tetragonal CaCdO2 (P-4m2) was studied in DFT (PBEsol) (remark: doubtful), where its c lattice constant equals 4.744 Å.
Zr2S2SeTe (P3m1) was studied in PBE+D3(BJ) (remark: doubtful), where its c lattice constant equals 12.14 Å.
Measurements on unstrained Zr2Co2In (P4/mbm) find a = 7.205, c = 3.316 Å (powder, X-ray diffraction). Within DFT (PBEsol), Zr2Co2In (P4/mbm) (+1.5% uniaxial strain along [100]) is found to have a c lattice constant of 3.242 Å, a ρ of 8.364 g cm⁻³, a mean nearest-neighbour distance of 2.637 Å, a minimum distance from Zr to its nearest neighbors of 2.631 Å, a maximum first-shell bond length around zirconium of 2.691 Å and an average transverse strain of -0.530 %.
trigonal ordered Cs0.5Li1.5S (P-3m1) ((0001)-plane biaxial strain: -2%) was studied in r2SCAN meta-GGA (remark: doubtful), where its c lattice constant equals 6.598 Å.
In experiments on unstrained TaTe2 (rhombohedral, R-3m), the density is 9.4 g/cm³. rhombohedral TaTe2 (R-3m) (-1.5% uniaxial strain parallel to [11-20]) was studied in PBE+D3(BJ), where its c lattice constant equals 20.62 Å, its ρ equals 9.422 g cm⁻³, its mean nearest-neighbour distance equals 2.785 Å, its minimum distance from Te to its nearest neighbors equals 2.785 Å, its maximum first-shell bond length around tellurium equals 2.791 Å and its average transverse strain equals 0.298 %.
Within DFT (PBE), MgAl (R-3m) (remark: doubtful) is found to have a c lattice constant of 14.69 Å.
When unstrained SiC (27R, R3m) is measured, a = 3.08, c = 68 Å. When unstrained SiC (hexagonal, P63mc) is measured, the density is 3.17 g/cm³ (single crystal, specific gravity). Within DFT (PBE), 24R-SiC (-0.75% uniaxial strain parallel to [11-20]) is found to have a c lattice constant of 60.74 Å, a ρ of 3.192 g cm⁻³, a mean nearest-neighbour distance of 1.889 Å, a minimum distance from C to its nearest neighbors of 1.888 Å, a maximum first-shell bond length around carbon of 1.902 Å and an average transverse strain of 0.107 %.
rhombohedral MgGeTi2O6 (R3) ((11-20)-plane biaxial strain: +3%) was studied in DFT (PBEsol), where its c lattice constant equals 14.65 Å, its ρ equals 4.263 g cm⁻³, its mean nearest-neighbour distance equals 1.916 Å, its minimum distance from O to its nearest neighbors equals 1.847 Å, its maximum first-shell bond length around oxygen equals 2.556 Å and its perpendicular strain ε_⊥ along the (11-20) normal equals -2.499 %.
Experiment gives WO3 (monoclinic, P21/c) a = 7.297, b = 7.528, c = 7.68 Å (powder, P21/n setting, XRD Rietveld refinement, on the paper's own axes). Within DFT (PBE), gamma-WO3 (+1.6% uniaxial strain parallel to [001]) is found to have a c lattice constant of 7.995 Å.
tetragonal Cu2ScPS2 (I4/mmm) (-3% uniaxial strain parallel to [100]) was studied in DFT (PBEsol), where its c lattice constant equals 15.89 Å, its ρ equals 4.217 g cm⁻³, its mean nearest-neighbour distance equals 2.381 Å, its minimum distance from S to its nearest neighbors equals 2.285 Å and its maximum first-shell bond length around sulfur equals 2.587 Å.
Within DFT (PBE), rhombohedral ordered ZnSn0.5Ge0.5O3 (R3) ((10-10)-plane biaxial strain: -3%) is found to have a c lattice constant of 13.33 Å, a ρ of 6.674 g cm⁻³, a mean nearest-neighbour distance of 1.936 Å, a minimum distance from O to its nearest neighbors of 1.870 Å, a maximum first-shell bond length around oxygen of 2.357 Å and a perpendicular strain ε_⊥ along the (10-10) normal of 2.588 %.
trigonal ordered Sn0.875Si0.125 (P3m1) ((10-10)-plane biaxial strain: +0.75%) was studied in r2SCAN meta-GGA, where its c lattice constant equals 15.01 Å, its ρ equals 5.307 g cm⁻³, its mean nearest-neighbour distance equals 2.752 Å, its minimum distance from Sn to its nearest neighbors equals 2.615 Å, its maximum first-shell bond length around tin equals 2.877 Å and its perpendicular strain ε_⊥ along the (10-10) normal equals -0.421 %.
Within r2SCAN meta-GGA, rhombohedral NiRuGe4 (R-3m) ((10-10)-plane biaxial strain: +2%) is found to have a c lattice constant of 20.60 Å, a ρ of 7.669 g cm⁻³, a mean nearest-neighbour distance of 2.475 Å, a minimum distance from Ni to its nearest neighbors of 2.460 Å, a maximum first-shell bond length around nickel of 2.506 Å and a perpendicular strain ε_⊥ along the (10-10) normal of -2.629 %.
Within DFT (PBEsol), CuFe (P-6m2) (-1% biaxial strain in the (10-10) plane) is found to have a c lattice constant of 4.188 Å, a ρ of 8.911 g cm⁻³, a mean nearest-neighbour distance of 2.448 Å, a minimum distance from Cu to its nearest neighbors of 2.448 Å, a maximum first-shell bond length around copper of 2.539 Å and a perpendicular strain ε_⊥ along the (10-10) normal of 1.310 %.
tetragonal GePb3 (P-4m2) (external pressure of 1 GPa) was studied in DFT (PBE) (remark: doubtful), where its c lattice constant equals 6.777 Å.
Experiment gives unstrained ThGeSe (P4/nmm) a density of 8.75 g/cm³ (experimental density). tetragonal ThGeSe (I4/mmm) (+2.4% uniaxial strain parallel to [100]) was studied in r2SCAN meta-GGA, where its c lattice constant equals 17.51 Å, its ρ equals 8.657 g cm⁻³, its mean nearest-neighbour distance equals 3.004 Å, its minimum distance from Th to its nearest neighbors equals 3.056 Å, its maximum first-shell bond length around thorium equals 3.137 Å and its average transverse strain equals -0.606 %.
tetragonal Ge2SiC (P-4m2) ((100)-plane biaxial strain: +1%) was studied in r2SCAN meta-GGA, where its c lattice constant equals 5.199 Å, its ρ equals 4.622 g cm⁻³, its mean nearest-neighbour distance equals 2.157 Å, its minimum distance from Ge to its nearest neighbors equals 2.094 Å, its maximum first-shell bond length around germanium equals 2.336 Å and its perpendicular strain ε_⊥ along the (100) normal equals -0.479 %.
rhombohedral ordered In0.5Ga0.5S0.5Se0.5 (R3m) (+1.5% uniaxial strain parallel to [11-20]) was studied in r2SCAN+D3(BJ) (remark: doubtful), where its c lattice constant equals 24.20 Å.
B2NSb (P-6m2) was studied in rev-vdW-DF2 (remark: doubtful), where its c lattice constant equals 6.428 Å.
PbCaO2 (Pmma) was studied in DFT (PBE) (remark: doubtful), where its c lattice constant equals 5.470 Å.
tetragonal Mn2Bi2O3Se2 (I4/mmm) (+2% uniaxial strain parallel to [100]) was studied in DFT (PBE) (remark: not the ground state), where its c lattice constant equals 19.28 Å, its ρ equals 7.721 g cm⁻³, its mean nearest-neighbour distance equals 2.325 Å, its minimum distance from Bi to its nearest neighbors equals 2.355 Å, its maximum first-shell bond length around bismuth equals 2.383 Å and its average transverse strain equals -0.737 %.
Within DFT (PBE), PbNbCSn (P3m1) (at 3 GPa) (remark: doubtful) is found to have a c lattice constant of 8.375 Å.
orthorhombic Zn3SiTe (Pmmm) was studied in DFT-LDA (remark: doubtful), where its c lattice constant equals 5.637 Å.
Measurements on unstrained BaCu2O2 (I41/amd) find a = 5.722, c = 10.064 Å (diffraction). Within r2SCAN meta-GGA, BaCu2O2 (I41/amd) (-4.5% biaxial strain in the (100) plane) (remark: doubtful) is found to have a c lattice constant of 9.607 Å and a minimum distance from Ba to its nearest neighbors of 2.451 Å.